Pt2GeSi [Pmma] was studied in SevenNet-l3i5 (machine-learned potential), where its E_f equals -0.46 eV/atom.
Cr substituting for Mn in MgMnO2 [C2/m] (1 in 8) was studied in r²SCAN (remark: doubtful: the run may have ended in a false, metastable or unconverged electronic or spin state), where its substitution energy equals 1.26 eV.
Within GGA-PBE, InGa2Al3P6 (indium gallium aluminum phosphide) [No. 8] is found to have a mean electronic dielectric constant ε_∞ of 9.383 and a n_avg (long-wavelength limit, mean over directions) of 3.063.
Within GGA-PBE, HgZn4Te5 [R3m] is found to have a unit-cell parameter a of 4.435 Å and a c-axis length of 54.44 Å.
Within GGA-PBEsol, Heusler SnCo2V is found to have a magnetic moment of 0.75 Bohr magnetons per atom. As measured, it has a saturation moment per atom of 0.302 μB (L2_1 Heusler).
Within HSE06@PBE, bromine replacing chlorine (BrCl) in cesium magnesium chloride [No. 194] (substituted fraction x = 1/18) is found to have a computed largest eigenvalue gap in the neighborhood of the Fermi level of 6.474 eV and a computed occupied-unoccupied gap of 6.474 eV. In experiments on undoped CsMgCl3 (P63/mmc), the band gap is 8.5 eV.
Within GGA-PBE, a neutral oxygen monovacancy (VO) in ferroelectric lithium tantalate (simulation box of 40 atoms) is found to have a computed largest eigenvalue gap in the neighborhood of the Fermi level of 3.007 eV and a computed occupied-unoccupied gap of 0.545 eV. Experimentally, undoped LiTaO3 (R3c) has a band gap of 4.7 eV.
Within r2SCAN+D3(BJ), a neutral fluorine monovacancy (VF) (site 4 of 4) in CsAs4F13 [No. 82] (simulation box of 36 atoms) is found to have a cell spin magnetic moment of 1 Bohr magnetons and a largest local spin magnetic moment μ_spin of 0.137 Bohr magnetons.
The (100) surface of MnFeGe4 [I422] (11.7 Å film) was studied in GGA-PBEsol, where its work function Φ equals 4.63 eV.
A neutral Ti vacancy in δ-TiCu [P4/mmm] (32-atom cell) was studied in GGA-PBEsol, where its average DOS within approximately ±0.4 eV of the Fermi level equals 1.160 states/eV per atom.
Within GGA-PBEsol, the (11-20) surface of thallium arsenic selenide [No. 160] (d_slab = 4.9 Å) is found to have a surface energy γ of 0.25 J/m^2.
LiAgF2 [I-42d] was studied in optB88-vdW, where its computed largest eigenvalue gap in the neighborhood of the Fermi level equals 1.333 eV and its computed occupied-unoccupied gap equals 1.333 eV.
A free-standing 2D crystal of antimony triselenide [No. 62] (2-layer slab) was studied in LDA, where its VBM depth below vacuum equals 5.23 eV. Experimentally, Sb2Se3 (orthorhombic, Pbnm setting, Pnma) has an ionisation energy of 5.13 eV ((100) face, XPS valence band edge and secondary electron cut-off).
The (100) surface of Nb-W compound NbW2 [No. 69] (d_slab = 8.0 Å) was studied in GGA-PBEsol (remark: doubtful: it includes the strain energy of another functional's geometry), where its surface energy γ equals 3.91 J/m^2.
Within rev-vdW-DF2, the (11-20) surface of ordered Si1.5Sn0.5C [No. 156] (d_slab = 7.0 Å) is found to have an average DOS within approximately ±0.2 eV of the Fermi level of 0.177 states/eV per atom.
The (10-10) surface of Mg2SnZn3S3Se3 [P31m] (6.0 Å film) was studied in LDA, where its computed smallest direct gap equals 1.461 eV.